Sr3Co2TaO9 (strontium cobalt tantalum oxide) (space group C2); r²SCAN+U; formation energy -2.5 eV/atom
MgCoF5 (space group C2/c); r²SCAN+U; formation energy -2.8 eV/atom
Rb3CuS2 (space group R-3c); r²SCAN+rVV10; formation energy -1.1 eV/atom
Sc-Ti-In compound ScTi2In (space group Cmcm); r2SCAN; formation energy -0.2 eV/atom
Cs3TbDy2Se6 (cesium terbium dysprosium selenide) (space group C2/m); r²SCAN+rVV10; formation energy -2.0 eV/atom
brannerite-type cobalt(II) metavanadate; r²SCAN+U; formation energy -2.1 eV/atom
Mg3Pt2Ge3 (magnesium platinum germanide) (space group Cmcm); r2SCAN; formation energy -0.6 eV/atom
RbGaI2 (space group R-3m); r²SCAN+rVV10; formation energy -1.0 eV/atom
W(BO3)2 (space group C2/m); r²SCAN+rVV10; formation energy -2.3 eV/atom
Mn2NiPd9 (space group P4/mmm); r2SCAN; formation energy -0.2 eV/atom
Cd2ZrF8 (cadmium zirconium fluoride) (space group I-42m); r2SCAN; formation energy -3.2 eV/atom
Bi2NiTcO6 (bismuth nickel technetium oxide) (space group P2_1/c); r²SCAN+U; formation energy -1.4 eV/atom
MgVCl4 (magnesium vanadium chloride) (space group P2/m); r²SCAN+U+rVV10; formation energy -1.9 eV/atom
Ba-Ca-Mg compound BaCa5Mg6 (space group Cmmm); r2SCAN; formation energy -0.1 eV/atom
BaZrO3 (space group Imma); r2SCAN; formation energy -3.6 eV/atom; vs lab value: BaZrO3 (Pm-3m): formation enthalpy = -1780 kJ/mol (298 K, Barin's thermochemical tables)
CrPSe2S2 (space group C2/m); r²SCAN+rVV10; formation energy -0.5 eV/atom
K4LaTb3Se8 (potassium lanthanum terbium selenide) (space group R-3m); r²SCAN+rVV10; formation energy -2.1 eV/atom
Rh-Pd-Zn compound Rh2PdZn3 (space group Cmmm); r2SCAN; formation energy -0.5 eV/atom
Ti-V-Pd compound Ti5VPd4 (space group P4/mmm); r2SCAN; formation energy -0.4 eV/atom
In-Sn-Bi compound In7SnBi5 (space group Cm); r²SCAN+rVV10; formation energy 0.1 eV/atom
C14H19CrNO2S2 (space group P-1); r²SCAN+rVV10; formation energy -0.2 eV/atom
Hf2ON2 (space group P1); r2SCAN; formation energy -2.5 eV/atom
L12 AgAu3 (space group Pm-3m); r2SCAN; formation energy -0.1 eV/atom
TiRuCl6 (titanium ruthenium chloride) (space group P31m); r²SCAN+U+rVV10; formation energy -1.3 eV/atom
Ag-Al compound AgAl (space group R-3m); r2SCAN; formation energy 0.0 eV/atom
Sr-Rh-Pd-Ga compound Sr2RhPdGa4 (space group Amm2); r2SCAN; formation energy -0.7 eV/atom
Zr-Rh-Pt compound Zr2RhPt (space group Amm2); r2SCAN; formation energy -1.0 eV/atom
Mg2Ni3In2 (space group R-3m); r2SCAN; formation energy -0.2 eV/atom
ZrSe2 (space group P-6m2); r²SCAN+rVV10; formation energy -1.5 eV/atom
Ag-Ga-Al compound Ag5Ga2Al4 (space group C2/m); r2SCAN; formation energy 0.1 eV/atom
Pb2CuCl6 (lead copper chloride) (space group P2_1/c); r²SCAN+U+rVV10; formation energy -1.2 eV/atom
La-Pd-Al compound LaPd6Al4 (space group P-6m2); r2SCAN; formation energy -0.9 eV/atom